When GaSb (zincblende, F-43m) at ambient pressure is measured, the band gap is 0.81 eV (4 K). We ran HSE06 on GaSb-I (at a pressure of 2 GPa) and found that its theoretical energy gap is 1.07 eV.

We ran r2SCAN on a sheet of TiVSnS6 (+2% biaxial strain in its plane) and found that its magnetic moment per atom is 0.11 μ_B/atom.